Within PBE, a (001) film of WSi2 (about 12 Å thick) is found to have a density of states N(E) averaged over approximately E_F ± 0.2 eV of 0.506 states/eV per atom. The (100) surface plane of O2 Zr1 [P42/nmc] (d_slab = 9.1 Å) was studied in PBE, where its E_vac − E_CBM equals 2.19 eV. Measurements on O2 Zr1 (phase not stated) find an electron affinity of 2.07 eV. The (001) surface of moganite (SiO2) [C2/c] (3.4 Å film) was studied in BKS (force field) (remark: doubtful), where its E_surf equals 1.89 J/m2. Experimentally, SiO2 (phase not stated) has a mean surface energy of 0.307 J/m² (silica). Co substituting for Ni in TiNiSi2 [Pmmm] (1 in 8) was studied in r2SCAN, where its density of states N(E) averaged over approximately E_F ± 0.4 eV equals 0.495 states/eV per atom. Within PBEsol, C6 Ge1 Si5 [P31m] is found to have an E_f of -0.17 eV per atom. Within BLYP, a B-for-C substitution (site 2 of 6) in C2 Si1 Zr1 [P3m1] (site fraction 1/24) (remark: doubtful: the moment doesn't fit the electron count, so bands are partly filled on this k-mesh) is found to have a total magnetization of the cell of 0.750 μ_B and a maximum local spin moment of 0.129 μ_B. Within r2SCAN, the (100) surface plane of ordered In0.5Ga0.5Sb [Pmn21] (d_slab = 4.5 Å) is found to have an E_vac − E_CBM of 3.79 eV. A Br-for-S substitution (next to 2 Hf and 1 Sn) in Hf1 S4 Sn1 [Imma] (site fraction 1/16) was studied in PET-OMat-S+D3(BJ) (machine-learned potential), where its substitution energy equals -0.71 eV. Within PBE+D3(BJ), an atomically thin sheet of H2 O6 P2 Zr1 [P-3m1] (N = 2 layers) is found to have an ionization potential (IP) of 6.54 eV. The (010) surface plane of α-PbF2 [Pnma] (d_slab = 9.6 Å) was studied in LDA, where its ionization potential (IP) equals 6.38 eV. Within PET-OMat-S (machine-learned potential), a neutral Cs vacancy in Cs2 F1 H1 [R-3m] (supercell size: 28 atoms, reference: pure elements) is found to have a defect formation enthalpy ΔH_f of 1.94 eV. Within PBE+D3(BJ), a neutral O vacancy (next to 2 Mg and 2 Zn) in ordered Mg0.25Zn0.75O [Amm2] (supercell size: 32 atoms, reference: pure elements) (remark: doubtful: it includes the strain energy of another functional's geometry) is found to have a defect formation enthalpy ΔH_f of 4.77 eV. Within r2SCAN, a N-for-O substitution (next to 2 Al and 2 Hf) in ordered Al2Hf0.5Ti0.5O5 [Amm2] (5% N-doped) is found to have a unit cell dimension a of 9.925 angstrom, a cell parameter along the b axis of 3.648 angstrom, a c-axis lattice parameter of 9.365 angstrom, a mean distance between the dopant and its 4 nearest neighbours of 2.105 angstrom and a ΔV/V (per-atom volumes) of 0.369 %. Within PBE, the (11-20) surface plane of Mo1 N2 Nb1 [P-6m2] (d_slab = 8.8 Å) is found to have a density of states N(E) averaged over approximately E_F ± 0.2 eV of 0.392 states/eV per atom. Within PBEsol+D3, an O-for-N substitution in H1 Li4 N1 [I41/a] (site fraction 1/10) is found to have a calculated widest DOS gap near the Fermi level E_F of 2.058 eV and a calculated energy gap between occupied and unoccupied states of 0.000 eV. Within r2SCAN, Cd4 F3 H5 [P-43m] is found to have a crystal density of 5.955 g/cm^3, a mean nearest-neighbor separation of 2.232 angstrom, a unit cell dimension a of 5.226 angstrom, an average distance between F and its 4 nearest neighbours of 2.297 angstrom and an average distance between H and its 4 nearest neighbours of 2.245 angstrom. An atomically thin sheet of Cr1 Si1 Te3 [R-3] (N = 2 layers) was studied in LDA, where its calculated E_gap equals 0.48 eV. Measurements on bulk Cr1 Si1 Te3 (layered rhombohedral R-3) find a band gap of 0.4 eV (single crystal, 300 K, UV-visible absorption). ordered Ga0.75In0.25N [Cm] was studied in r2SCAN, where its average distance between In and its 4 nearest neighbours equals 2.110 angstrom. Within r2SCAN, the (10-11) surface plane of t-Te (d_slab = 9.5 Å) (remark: doubtful: the gap is so narrow that the bands may be crossed or inverted) is found to have a calculated lowest direct band-gap energy E_dir of 0.169 eV. In the lab, bulk Te (P3221) shows a band gap of 0.33 eV. The (110) surface plane of Fe1 Mn1 Ni2 [P4/mmm] (d_slab = 7.4 Å) was studied in LDA, where its density of states N(E) averaged over approximately E_F ± 0.2 eV equals 0.967 states/eV per atom, its spin polarisation in the vicinity of the Fermi level equals -46.07 % and its maximum local spin moment equals 4.090 μ_B. Within HSEsol, a neutral Ge vacancy (next to 1 Ge and 3 Si) in SiGe [P1] (36-atom cell) is found to have a maximum local spin moment of 0.175 μ_B. Within r2SCAN+rVV10, a Br-for-S substitution in tungstenite (WS2) [P63/mmc] (+2.4% biaxial strain in the (0001) plane, 1/16 doping) (remark: doubtful: it includes the strain energy of another functional's geometry) is found to have a substitution energy of 1.94 eV. Within PBE, a neutral O vacancy (next to 2 Ge) in Cs2 Ge3 O9 Ti1 [P63/m] (supercell size: 30 atoms, reference: pure elements) is found to have a defect formation enthalpy ΔH_f of 3.62 eV. Co1 Fe1 [Cmmm] was studied in PBEsol, where its V/N equals 10.9 Å3/atom. As measured, Co1 Fe1 (Pm-3m) has a volume of 11.66 Å³/atom (diffraction).